Calculated properties

- orthorhombic calcium chloride (space group Pnnm): r²SCAN volume 28.1 Å^3/atom; vs lab value: volume = 28.09 Å³/atom (diffraction)